First-principles data

When Ga3Sc5N7P [P3m1] is calculated with r2SCAN meta-GGA, the volume is 14.3 Å³/atom. When NaTi$_2$O$_4$ [Imm2] is calculated with SevenNet-l3i5 (machine-learned potential), the volume is 12.4 Å³/atom. In experiments on NaTi2O4 (Pnma), the volume is 10.51 Å³/atom (diffraction). When TaAsP [P2/c] (-0.8% uniaxial strain along [010]) is calculated with DFT (PBEsol), the volume is 16.6 Å³/atom. We ran rev-vdW-DF2 on Ta2GaSe2 [R-3m] (-0.75% biaxial strain in the (0001) plane) and found that its volume is 19.4 Å³/atom. When C$_{12}$H$_6$N$_2$O$_2$S [P2$_1$/c] (pressurized to 4 GPa) is calculated with r²SCAN+D4, the volume is 9.1 Å³/atom. In experiments on C12H6N2O2S (P21/c) at ambient pressure, the volume is 10.99 Å³/atom (120 K, diffraction). We ran MACE-MPA-0 (machine-learned potential) on In5GaSe8 [I-4] and found that its volume is 27.8 Å³/atom. We ran r2SCAN meta-GGA on HgMg$_3$S$_3$Te [R3m] and found that its volume is 25.7 Å³/atom. We ran r²SCAN+rVV10 on Lu$_2$CrAlO$_6$ [P4/mmm] (remark: not the ground state) and found that its volume is 10.2 Å³/atom. When RuRh8 [I4/mmm] (-2% biaxial strain in the (001) plane) is calculated with PET-OMAD-S (machine-learned potential), the volume is 13.1 Å³/atom. We ran DFT (PBEsol) on HfNiSi$_3$ [P2/m] (-1.6% (100) biaxial strain) and found that its volume is 14.3 Å³/atom. We ran r2SCAN meta-GGA on PtGa [Pm$\bar{3}$m] and found that its volume is 14.9 Å³/atom. We ran OFR2 on Fe$_3$CoN$_4$ [P$\bar{4}$3m] (+1.5% (001) biaxial strain) and found that its volume is 9.4 Å³/atom. When Mg$_6$FeS$_6$O$_2$ [I4/mmm] is calculated with DFT (PBEsol), the volume is 16.4 Å³/atom. When LuMn2Sn2 [I4/mmm] is calculated with DFT (PBEsol) (remark: not the ground state), the volume is 20.2 Å³/atom. When Ag$_2$CdSiSe$_4$ [I$\bar{4}$2m] is calculated with PBE0, the volume is 25.8 Å³/atom. When Pb$_4$Hg$_2$SeTe$_5$ [Cm] is calculated with DFT (PBEsol), the volume is 36.1 Å³/atom.